Simulation summary

| Crystal | Symmetry | Case | measured | Method | Average volume per atom [Å3/atom] |
|---|---|---|---|---|---|
| monoclinic TcHg7Mg7LiSe8S8 | Pm | - | - | r2SCANh | 25 |
| hexagonal SnAlTi4B3N | P-6m2 | - | - | r²SCAN | 12 |
| CuInF6 | R-3 | - | - | HSE06+D3 | 13 |
| orthorhombic Zn3HgSi4As8 | P222_1 | - | - | r²SCAN | 22 |
| Li5Mo7Si4N18 | P3m1 | - | - | r²SCAN | 10 |
| cubic In4PtRh3 | Im-3m | - | - | r2SCAN+rVV10 | 17 |
| Sc3Al | P4/mmm | - | - | r²SCAN | 22 |
| triclinic Mn7Ag8PoF48 | P1 | - | - | r²SCAN | 13 |
| tetragonal V2LaBa2O7 | I4/mmm | - | - | r²SCAN | 14 |
| hexagonal HfTe2 | P6_3mc | - | - | optB86b-vdW | 30 |
| orthorhombic PbO2 | Pbcn | - | PbO2 (P42/mnm): volume = 13.87 Å³/atom (diffraction) | r²SCAN | 14 |
| Sr8Bi3SbTe2 | P1 | - | - | r2SCAN+rVV10 | 36 |
| monoclinic InPd2Na2 | P2_1/m | non-spin-polarized | - | r2SCAN+rVV10 | 21 |
| MgIr2O4 | Fd-3m | - | - | r²SCAN | 12 |
| PbMg15Te16 | I-43m | - | - | r²SCAN | 35 |
| tetragonal ReTa2C2 | I4/mmm | - | - | GGA-PBEsol | 12 |
| monoclinic SrSiP2 | C2/c | - | - | r²SCAN | 23 |
| monoclinic NbFeCo3Te4 | Cm | - | - | r²SCAN | 21 |
| cubic FeMnVTi | F-43m | non-spin-polarized | - | r²SCAN | 12 |
| Na7Pr16CuGeRu7O48 | P-1 | - | - | r²SCAN | 13 |
| orthorhombic Al2Ti3Si4 | Imm2 | - | - | r²SCAN | 15 |
| hexagonal Ga2IrCa3Ba3 | P-62m | - | - | r²SCAN | 33 |
| tetragonal Sc5Ge2N4 | P4mm | non-spin-polarized | - | r²SCAN | 14 |
| cubic AcGe2 | P4_332 | - | - | r²SCAN | 27 |